Calculated properties

crystal & space group & case & functional & remark & highest optical phonon frequency at Γ [cm^-1] & observed \\
\hline
Ru$_2$AlSi & Fm$\bar{3}$m & - & PBEsol & without LO-TO splitting & 356 & - \\
FrNiH & Cmcm & on the lattice of FrPdH & BEEF-vdW & without LO-TO splitting & 1596 & - \\
ScInSe2 & P63/mmc & -1% biaxial strain in the (0001) plane & PBEsol & without LO-TO splitting & 297 & - \\
Cs2SeF2Cl4 & I4/mmm & +1.5% uniaxial strain along [110] & HSE06 & without LO-TO splitting & 474 & - \\
Ag2CuSbTe4 & I-42m & +2% uniaxial strain along [100] & r2SCAN & without LO-TO splitting & 168 & - \\
YTaO$_4$ & I4$_1$/amd & - & r2SCAN & without LO-TO splitting & 933 & YTaO4 (C2/c): highest zone-centre phonon = 825 cm⁻¹ (powder, Raman at room temperature) \\
Zr4GaSi & I422 & - & PBEsol & without LO-TO splitting & 315 & - \\
FeGa & Pm$\bar{3}$m & - & HSE06 & doubtful: the run may have ended in a false, metastable or unconverged electronic or spin state; without LO-TO splitting & 158 & - \\
Ca$_6$Se$_3$O$_2$ & C2/m & (001) plane strained biaxially by +0.5% & PBEsol & without LO-TO splitting & 299 & - \\
BaSiF$_6$ & Fm$\bar{3}$m & - & PBEsol & without LO-TO splitting & 688 & - \\
K$_2$H$_2$S & C2/c & - & PBEsol+SOC & without LO-TO splitting & 3966 & - \\
In$_2$Al$_2$NAs$_3$ & P3m1 & - & r2SCAN & without LO-TO splitting & 514 & - \\
LiCaRuGa3 & R3m & +0.75% biaxial strain in the (0001) plane & PET-OMAD-S (machine-learned potential) & without LO-TO splitting & 351 & - \\
Sn$_2$TiTe$_6$ & C2/m & - & rVV10 & without LO-TO splitting & 209 & - \\
Cs$_2$TeS$_2$ & Cmc2$_1$ & - & r2SCAN & without LO-TO splitting & 345 & - \\
InAuSb$_2$ & Pmm2 & in the unit cell of InGaSb$_2$ & HSE06 & doubtful: the cells may differ in a second way, such as a distortion that only some of them made, so their differences needn't come from the stated change; without LO-TO splitting & 122 & - \\
ordered Cd$_{0.2}$Zn$_{0.8}$Se$_{0.4}$Te$_{0.6}$ & R3m & uniaxial strain ε = -1% along [1$\bar{1}$00] & Stillinger-Weber (force field) & without LO-TO splitting & 314 & - \\
TiWCoCu & Pmmm & ε = +2% along [001], all other strain components zero & MACE-MPA-0 (machine-learned potential) & without LO-TO splitting & 242 & - \\
PdNi$_2$InSb & P3m1 & 5 GPa & HSE06 & without LO-TO splitting & 289 & - \\
Sc$_3$Si & P6$_3$/mmc & - & PBEsol & without LO-TO splitting & 290 & - \\
CoAu$_2$CuSn$_2$ & Immm & ε = +1.5% along [100], all other strain components zero & PET-OMat-S (machine-learned potential) & not the ground state; without LO-TO splitting & 178 & - \\
Sc3ZrCu2 & P4/mmm & +2.4% biaxial strain in the (001) plane & r2SCAN & without LO-TO splitting & 226 & - \\
TiRuAuPt & Pmmm & - & MACE-MPA-0 (machine-learned potential) & without LO-TO splitting & 216 & - \\
SnCd2Te3 & Ama2 & - & PBEsol & without LO-TO splitting & 122 & - \\
Hf2MoSiC4 & P3m1 & +1.5% uniaxial strain along [1-100] & PET-OMAD-S (machine-learned potential) & without LO-TO splitting & 741 & - \\
Fe$_2$CrCSn & P4/mmm & - & HSE06 & doubtful; without LO-TO splitting & 590 & - \\
beta′-MoO$_3$ & - & - & r2SCAN & without LO-TO splitting & 1029 & MoO3 (Pnma): highest zone-centre phonon = 996 cm⁻¹ (298 K, b_u Mo-O1 stretch, infrared spectroscopy) \\
RbHgScF$_6$ & P312 & - & N12 & without LO-TO splitting & 479 & - \\
CdAl2SeTe3 & P1 & - & PBEsol & without LO-TO splitting & 344 & - \\
CrPt2Pd & P4/mmm & - & PBEsol & without LO-TO splitting & 226 & - \\
HfMoSi2C4 & P3m1 & - & PBEsol & without LO-TO splitting & 878 & - \\
CsZnAs & C2/m & - & r2SCAN+D3(BJ) & without LO-TO splitting & 270 & - \\